First-principles data

cubic perovskite MoBaO$_3$ [Pm-3m]
functional: PBEsol+SOC
density of states within about 0.2 eV of the Fermi energy: 0.365 states/eV per atom

orthorhombic In$_2$BSbAs$_2$ [Imm2], uniaxial ε_[100] = +1%, ε$_⊥$ = 0
functional: DFT-LDA
density of states within about 0.2 eV of the Fermi energy: 0.121 states/eV per atom

rock-salt niobium carbide
functional: DFT-LDA
density of states within about 0.2 eV of the Fermi energy: 0.370 states/eV per atom
average Fermi velocity: 7.998 10⁵ m/s

tetragonal intermetallic IrPtNi$_2$Al$_4$ [I4mm]
functional: GGA-PBEsol
density of states within about 0.2 eV of the Fermi energy: 0.452 states/eV per atom
Hill shear modulus: 61.66 GPa
Young's modulus E in the Hill approximation: 167.3 GPa
elastic stiffness coefficient c$_{11}$: 305.1 GPa
elastic stiffness coefficient c$_{12}$: 100.6 GPa
elastic stiffness coefficient c$_{13}$: 179.7 GPa

orthorhombic intermetallic Cd$_2$LaPt [Cmcm]
functional: AM05
density of states within about 0.2 eV of the Fermi energy: 0.430 states/eV per atom

gamma''-Ni$_3$Nb [I4/mmm], +1.5% biaxial strain parallel to (001)
functional: vdW-DF-cx
density of states within about 0.2 eV of the Fermi energy: 0.449 states/eV per atom
average Fermi velocity: 3.855 10⁵ m/s

orthorhombic cadmium copper oxide (CdCu$_2$O$_3$) [Cmmm]
functional: mTASK
density of states within about 0.2 eV of the Fermi energy: 0.295 states/eV per atom

TaS2 [Fmm2], on the lattice of TaSe2
functional: DFT-LDA
density of states within about 0.2 eV of the Fermi energy: 0.898 states/eV per atom
average Fermi velocity: 2.213 10⁵ m/s

tetragonal dicobalt boride (Co$_2$B) [I4/mcm], uniaxial ε_[110] = +1%, ε$_⊥$ = 0
functional: optB86b-vdW
density of states within about 0.2 eV of the Fermi energy: 1.086 states/eV per atom
degree of spin polarisation around E$_F$: -49.64 %
maximum spin magnetic moment on a single atom: 0.907 Bohr magnetons
observed: unstrained Co2B (tetragonal I4/mcm): ordered moment 0.76 μB (for Co, magnetization)

cubic iridium nitride (Ir$_4$N) [Pm-3m]
functional: DFT-LDA
density of states within about 0.2 eV of the Fermi energy: 1.363 states/eV per atom

orthorhombic intermetallic Zr$_3$Ni$_2$Cu [Cmmm]
functional: optB88-vdW
density of states within about 0.2 eV of the Fermi energy: 1.065 states/eV per atom

cubic NbWMn2 [Fm-3m, no. 225]
functional: GGA-PBEsol
density of states within about 0.2 eV of the Fermi energy: 1.027 states/eV per atom
average Fermi velocity: 2.747 10⁵ m/s

VRh2 [I4/mmm]
functional: TM
density of states within about 0.2 eV of the Fermi energy: 1.158 states/eV per atom
average Fermi velocity: 3.959 10⁵ m/s

monoclinic scandium tantalum sulfide (ScTaS$_4$) [P2/m]
functional: DFT-LDA
density of states within about 0.2 eV of the Fermi energy: 0.085 states/eV per atom

orthorhombic intermetallic Rh$_4$CuAl$_3$ [Pmmm], pressurized to 4.5 GPa
functional: r²SCAN
density of states within about 0.2 eV of the Fermi energy: 0.398 states/eV per atom

trigonal intermetallic Ni$_2$Cu$_7$ [P-31m]
functional: r²SCAN
density of states within about 0.2 eV of the Fermi energy: 0.497 states/eV per atom
Hill shear modulus: 66.09 GPa
Young's modulus E in the Hill approximation: 176.5 GPa
elastic stiffness coefficient c$_{11}$: 297.2 GPa
elastic stiffness coefficient c$_{12}$: 134.4 GPa
elastic stiffness coefficient c$_{13}$: 107.3 GPa

C15 Os$_2$La [Fd-3m]
functional: WC
density of states within about 0.2 eV of the Fermi energy: 1.283 states/eV per atom

Cr3Ge [Fm-3m], +1% biaxial strain in the (111) plane
functional: TASK
density of states within about 0.2 eV of the Fermi energy: 0.722 states/eV per atom
average Fermi velocity: 3.024 10⁵ m/s
degree of spin polarisation around E$_F$: 25.97 %
maximum spin magnetic moment on a single atom: 3.287 Bohr magnetons

tetragonal calcium gold oxide (Ca$_4$AuO$_5$) [I4/m]
functional: GGA-PBEsol
density of states within about 0.2 eV of the Fermi energy: 0.459 states/eV per atom

Ta3BC3 [Imm2]
functional: HSE
density of states within about 0.2 eV of the Fermi energy: 0.240 states/eV per atom

CaLa2RhO6 [R-3]
functional: GGA-PBEsol
remark: doubtful: the average over energy may be far from the value at the Fermi level itself, and can even change the other way
density of states within about 0.2 eV of the Fermi energy: 0.534 states/eV per atom

monoclinic sodium lithium molybdenum oxide (Na$_2$Li$_2$MoO$_4$) [C2/m]
functional: r²SCAN
density of states within about 0.2 eV of the Fermi energy: 0.356 states/eV per atom
degree of spin polarisation around E$_F$: 100 %
maximum spin magnetic moment on a single atom: 1.274 Bohr magnetons

HfZr3Mo2Si4 [Amm2], +2% biaxial strain in the (001) plane
functional: r²SCAN+SOC
density of states within about 0.2 eV of the Fermi energy: 0.345 states/eV per atom

orthorhombic intermetallic Nb$_3$WMo$_3$ [Fmm2]
functional: optB88-vdW
density of states within about 0.2 eV of the Fermi energy: 0.617 states/eV per atom

tetragonal intermetallic CuAuSn [I4/mmm], +2% biaxial strain parallel to (001)
functional: HSE
density of states within about 0.2 eV of the Fermi energy: 0.259 states/eV per atom
mean in-plane stress (negative in compression): 2.832 GPa

trigonal vanadium oxide (V$_2$O) [P-3m1]
functional: mBEEF
density of states within about 0.2 eV of the Fermi energy: 0.660 states/eV per atom
average Fermi velocity: 2.521 10⁵ m/s

monoclinic intermetallic MoIrAu [P2$_1$/m]
functional: DFT-LDA
density of states within about 0.2 eV of the Fermi energy: 0.654 states/eV per atom

hexagonal indium tin carbide (In$_2$SnC) [P6$_3$/mmc]
functional: DFT-LDA
density of states within about 0.2 eV of the Fermi energy: 0.273 states/eV per atom

orthorhombic nickel antimonide (Ni$_3$Sb$_2$) [Ibam], +2% biaxial strain parallel to (001)
functional: GGA-PBEsol
density of states within about 0.2 eV of the Fermi energy: 0.461 states/eV per atom
strain energy: 7.471 meV atom⁻¹
mean in-plane stress (negative in compression): 3.704 GPa

CsCl-type indium monotelluride, pressurized to 3 GPa
functional: GGA-PBEsol
density of states within about 0.2 eV of the Fermi energy: 0.627 states/eV per atom
average Fermi velocity: 8.288 10⁵ m/s

tetragonal intermetallic Mo$_5$W$_4$Al [P4/mmm]
functional: DFT-LDA
density of states within about 0.2 eV of the Fermi energy: 0.702 states/eV per atom

tetragonal SrRh2SiGe [I4mm, no. 107]
functional: DFT-LDA
density of states within about 0.2 eV of the Fermi energy: 0.316 states/eV per atom